Within HSE06 hybrid DFT, Ge2K2O3 (#166) is found to have a theoretical band gap E_g of 2.03 eV. Within G0W0 from r2SCAN (with r2SCAN's spin-orbit coupling added), LiAsSe2 (Cc) is found to have a theoretical direct bandgap E_g,dir (G0W0 with SOC) of 1.32 eV and a smallest vertical gap minus band gap by single-shot GW including spin-orbit effects of 0.06 eV. Within r2SCAN+D4, AlCl3O3 (#176) is found to have an electric field gradient V_zz at the Cl site of 63.74 10²¹ V/m², an asymmetry parameter of the electric field gradient at the chlorine site of 0.01, a pure quadrupole resonance frequency of ³⁵Cl of 62.96 MHz and a ³⁵Cl nuclear quadrupole coupling constant of 125.92 MHz. Within r2SCAN meta-GGA, GeNi2Zn (#225) is found to have a V/N of 11.8 Å³ per atom. Within PBEsol, harmonic, Li7Si2 (#187) is found to have a PBEsol frequency of the lowest zone-center optical mode (imaginary given as negative) of -102 cm⁻¹, a PBEsol maximum zone-center phonon frequency without the nonanalytic term of 436 cm⁻¹, a PBEsol-calculated frequency of the lowest-lying cell-doubling phonon (negative for an unstable mode) of -58 cm⁻¹, a PBEsol minimum phonon frequency ω_min (negative if imaginary, otherwise set to 0) of -102 cm⁻¹ and an upper edge of the PBEsol phonon spectrum of 480 cm⁻¹. I2Pb (#227) was studied in r2SCAN meta-GGA, where its optical permittivity ε_opt equals 5.38. Experiment gives I2Pb (P-3m1) an electronic permittivity of 7.2 (single crystal, in the basal plane, 300 K, spectroscopic ellipsometry). Ag2BiCl6Na (#148) was studied in r2SCAN+rVV10, where its crystal density equals 4.28 g/cm^3, its formation energy with respect to competing phases equals 13 meV/atom and its energy of cohesion equals 2.94 eV per atom. NaDyTi2O6 (P21/m) was studied in r2SCAN meta-GGA, where its optical permittivity ε_opt equals 5.53, its lowest optical phonon frequency at Γ equals 72 cm⁻¹, its max. Gamma-point phonon frequency (incl. LO/TO splitting) equals 867 cm⁻¹ and its average frequency ω_avg of the polar lattice vibrations equals 125 cm⁻¹.